First-principles data

r²SCAN predicts that anti-Ruddlesden-Popper Ba4Sb2O (I4/mmm) (uniaxial [110] strain of +1.5%) has a unit-cell parameter a of 5.306 angstrom, a length of lattice vector c of 18.29 angstrom, a theoretical density of 5.218 g cm⁻³, an average nearest-neighbour interatomic distance of 3.032 angstrom, a distance from oxygen to the closest atom in its first coordination shell of 2.653 angstrom and a longest center-to-vertex distance in the O coordination polyhedron of 2.653 angstrom. In experiments on unstrained Ba4Sb2O (I4/mmm), a = 5.116, c = 17.946 Å (diffraction).

PBEsol gives SnZn3O4 (P3m1) a unit-cell parameter a of 3.278 angstrom, a length of lattice vector c of 11.37 angstrom, a theoretical density of 5.945 g cm⁻³, an average nearest-neighbour interatomic distance of 2.008 angstrom, a distance from oxygen to the closest atom in its first coordination shell of 1.964 angstrom and a longest center-to-vertex distance in the O coordination polyhedron of 2.252 angstrom.

PBE+D3(BJ) predicts that WMoS2Se2 (P-6m2) (+0.5% isotropic strain within the (0001) plane) has a unit-cell parameter a of 3.230 angstrom, a length of lattice vector c of 12.40 angstrom, a theoretical density of 7.441 g cm⁻³, an average nearest-neighbour interatomic distance of 2.472 angstrom, a distance from selenium to the closest atom in its first coordination shell of 2.526 angstrom and a longest center-to-vertex distance in the Se coordination polyhedron of 2.526 angstrom.

PBEsol gives MgCd3Zn3Se7 (R3m) (+4.5% isotropic strain within the (0001) plane) a unit-cell parameter a of 4.329 angstrom, a length of lattice vector c of 69.26 angstrom, a theoretical density of 4.922 g cm⁻³, an average nearest-neighbour interatomic distance of 2.532 angstrom, a distance from cadmium to the closest atom in its first coordination shell of 2.639 angstrom and a longest center-to-vertex distance in the Cd coordination polyhedron of 2.650 angstrom.

rev-vdW-DF2 predicts that MnSnCl6 (R3) (+2% isotropic strain within the (0001) plane) has a unit-cell parameter a of 6.448 angstrom, a length of lattice vector c of 17.37 angstrom, a theoretical density of 3.077 g cm⁻³, an average nearest-neighbour interatomic distance of 2.489 angstrom, a distance from chlorine to the closest atom in its first coordination shell of 2.482 angstrom and a longest center-to-vertex distance in the Cl coordination polyhedron of 2.538 angstrom.

r²SCAN gives WMoO6 (P4/mmm) (at a pressure of 8 GPa) a unit-cell parameter a of 3.762 angstrom, a length of lattice vector c of 7.524 angstrom, a theoretical density of 5.860 g cm⁻³, an average nearest-neighbour interatomic distance of 1.879 angstrom, a distance from molybdenum to the closest atom in its first coordination shell of 1.875 angstrom and a longest center-to-vertex distance in the Mo coordination polyhedron of 1.881 angstrom.

r²SCAN predicts that Ni20B6Sn3 (Fm-3m) (uniaxial [111] strain of -1.5%) has a unit-cell parameter a of 10.57 angstrom, a theoretical density of 8.980 g cm⁻³, an average nearest-neighbour interatomic distance of 2.124 angstrom, a distance from nickel to the closest atom in its first coordination shell of 2.048 angstrom, a longest center-to-vertex distance in the Ni coordination polyhedron of 2.130 angstrom and a strain averaged over the two transverse directions of 0.496 %. Experiment gives unstrained Ni20B6Sn3 (Fm-3m) a = 10.598 Å (diffraction).

LDA gives GeSiN2O (Cm) (+3% biaxial strain in the (001) plane) a unit-cell parameter a of 5.767 angstrom, a length of lattice vector b of 9.312 angstrom, a length of lattice vector c of 4.912 angstrom, a theoretical density of 3.645 g cm⁻³, an average nearest-neighbour interatomic distance of 1.717 angstrom and a distance from silicon to the closest atom in its first coordination shell of 1.650 angstrom.

PBE predicts that Li2MnCoP2 (P-4m2) (+0.5% isotropic strain within the (001) plane) has a unit-cell parameter a of 3.723 angstrom, a length of lattice vector c of 5.864 angstrom, a theoretical density of 3.875 g cm⁻³, an average nearest-neighbour interatomic distance of 2.355 angstrom, a distance from lithium to the closest atom in its first coordination shell of 2.612 angstrom and a longest center-to-vertex distance in the Li coordination polyhedron of 2.756 angstrom.

PBE gives R-phase BiFeO3 (uniaxial [11-20] strain of +0.5%) (remark: not the ground state) a unit-cell parameter a of 5.566 angstrom, a length of lattice vector c of 13.86 angstrom, a theoretical density of 8.348 g cm⁻³, an average nearest-neighbour interatomic distance of 2.059 angstrom, a distance from bismuth to the closest atom in its first coordination shell of 2.354 angstrom and a longest center-to-vertex distance in the Bi coordination polyhedron of 2.484 angstrom. As measured, unstrained BiFeO3 (R3c) has a density of 8.4 g/cm³. As measured, unstrained BiFeO3 (rhombohedral, R3c) has a = 5.579, c = 13.872 Å (ceramic, traces of Bi2Fe4O9, XRD Rietveld refinement).

PBEsol predicts that LiLaVAs2 (Pmmm) (AFM, alternating (100) planes) has a unit-cell parameter a of 4.041 angstrom, a length of lattice vector b of 4.106 angstrom, a length of lattice vector c of 5.749 angstrom, a theoretical density of 6.033 g cm⁻³ and an average nearest-neighbour interatomic distance of 2.671 angstrom.

r2SCAN+D3(BJ) predicts that TaWMo2Se8 (Pmm2) (+1.5% biaxial strain in the (010) plane) has a unit-cell parameter a of 3.392 angstrom, a length of lattice vector b of 12.85 angstrom, a length of lattice vector c of 5.877 angstrom, a theoretical density of 7.706 g cm⁻³, an average nearest-neighbour interatomic distance of 2.548 angstrom and a distance from tungsten to the closest atom in its first coordination shell of 2.542 angstrom.

PBEsol predicts that CaTaNb2O6 (Amm2) has a unit-cell parameter a of 2.890 angstrom, a length of lattice vector b of 11.69 angstrom, a length of lattice vector c of 7.324 angstrom, a theoretical density of 6.751 g cm⁻³, an average nearest-neighbour interatomic distance of 2.020 angstrom and a distance from niobium to the closest atom in its first coordination shell of 1.934 angstrom.

LDA predicts that Co3NiSi8 (Cmmm) (-0.5% isotropic strain within the (001) plane) has a unit-cell parameter a of 7.463 angstrom, a length of lattice vector b of 10.54 angstrom, a length of lattice vector c of 3.755 angstrom, a theoretical density of 5.175 g cm⁻³, an average nearest-neighbour interatomic distance of 2.277 angstrom and a distance from cobalt to the closest atom in its first coordination shell of 2.271 angstrom.

PBE+D3(BJ) predicts that Hf2SSe3 (P3m1) has a unit-cell parameter a of 3.692 angstrom, a length of lattice vector c of 12.02 angstrom, a theoretical density of 7.329 g cm⁻³, an average nearest-neighbour interatomic distance of 2.626 angstrom, a distance from hafnium to the closest atom in its first coordination shell of 2.545 angstrom and a longest center-to-vertex distance in the Hf coordination polyhedron of 2.678 angstrom.

PBE predicts that Pr3NiGa10 (Pmmm) has a unit-cell parameter a of 4.287 angstrom, a length of lattice vector b of 4.304 angstrom and a length of lattice vector c of 15.40 angstrom.